First-principles data

Formula, Symmetry, System, Theory, Remark, Result, expt.
monoclinic MnHgSSe, Cm, "(001) biaxial strain, ε = +1.5%", LDA, -, maximum atom-resolved spin moment 3.971 Bohr magnetons, -
Na2Sb2Ni2O7, C2/m, -, PBE+U, -, maximum atom-resolved spin moment 2.050 Bohr magnetons, -
C-type gadolinium sesquioxide, -, -, PBEsol, -, maximum atom-resolved spin moment 6.786 Bohr magnetons, -
cubic VMg2O4, Fd-3m, "AFM, alternating (001) planes", LAK, -, maximum atom-resolved spin moment 0.993 Bohr magnetons, -
tetragonal BiMnCs, P4/nmm, -, LAK, -, maximum atom-resolved spin moment 4.374 Bohr magnetons, "ordered moment 4.33 μB (powder, for Mn, 8.5 K, neutron diffraction)"
antiperovskite PdMn3N, Pm-3m, ferromagnetically ordered, HSE06, -, maximum atom-resolved spin moment 3.918 Bohr magnetons, -
CoCu3Al5, P2/m, at 2 GPa, PW91, doubtful, maximum atom-resolved spin moment 0.427 Bohr magnetons, -
tetragonal RhNiLiF6, P42nm, -, r2SCAN, -, maximum atom-resolved spin moment 1.760 Bohr magnetons, -
FeTaO4, C2/m, -, LDA, -, maximum atom-resolved spin moment 3.928 Bohr magnetons, "FeTaO4 (P42/mnm): ordered moment 2.96 μB (for Fe, 77 K)"
cubic BiFeSrBaO6, F-43m, "(001) biaxial strain, ε = +2.4%", LDA, not the ground state, maximum atom-resolved spin moment 2.496 Bohr magnetons, -
SrCaV4O8, Imm2, -, r2SCAN, -, maximum atom-resolved spin moment 1.850 Bohr magnetons, -
hexagonal Al4In6Co3, P63/mmc, -, PBE, -, maximum atom-resolved spin moment 0.000 Bohr magnetons, -
orthorhombic CoLuGe2O7, Cmme, -, PBE+U, -, maximum atom-resolved spin moment 1.960 Bohr magnetons, -
TiVO4, P21/c, +1.5% biaxial strain in the (001) plane, WC, -, maximum atom-resolved spin moment 0.704 Bohr magnetons, -
trigonal Ge2V2Te5, P3m1, -, vdW-DF-C09, -, maximum atom-resolved spin moment 2.778 Bohr magnetons, -
tetragonal CoFeMnSi, I-4, -, PBE, -, maximum atom-resolved spin moment 2.470 Bohr magnetons, "CoFeMnSi (F-43m): ordered moment 2.22 μB (polycrystal, for Mn, 295 K, XMCD sum rules)"
Ba4Sc2Ni2O9, Fmmm, -, r2SCAN, -, maximum atom-resolved spin moment 1.330 Bohr magnetons, -
trigonal V2CrRb3O8, P-3m1, -, PBE+U, -, maximum atom-resolved spin moment 2.880 Bohr magnetons, -
orthorhombic chromium thiobromide, Pmmn, "AFM, alternating (110) planes", optB88-vdW, -, maximum atom-resolved spin moment 2.913 Bohr magnetons; ΔE vs. ferromagnetic start 45.40 meV per Cr atom, "CrSBr (orthorhombic FeOCl-type, Pmmn): ordered moment 3.09 μB (for Cr, 1.8 K, neutron powder diffraction)"
Mg2Ni2Nb2O9, P-3c1, -, PBE+U, -, maximum atom-resolved spin moment 1.790 Bohr magnetons, -
trigonal VCoLiF6, P321, -, PBE+U, -, maximum atom-resolved spin moment 2.800 Bohr magnetons, -
orthorhombic Mn2SbPO6, Cmcm, -, PBE+U, -, maximum atom-resolved spin moment 4.620 Bohr magnetons, -
tetragonal bismuth iron oxide, -, "(001) biaxial strain, ε = -0.8%", LDA+U, -, maximum atom-resolved spin moment 3.974 Bohr magnetons, "BiFeO3 (R3c): ordered moment 3.9 μB (for Fe, give or take 0.2, including the spin that spreads onto neighbouring oxygen, at 5 K, by inelastic neutron scattering, on a single crystal)"
CrVO4-type PVO4, Cmcm, -3.6% uniaxial strain along [100], PBE, not the ground state, maximum atom-resolved spin moment 1.503 Bohr magnetons; strain energy E_s 10.02 meV/atom; axial stress under uniaxial loading (tensile positive) -7.989 GPa, "unstrained PVO4 (Cmcm): ordered moment 0.8 μB (for V, 2 K, neutron powder diffraction)"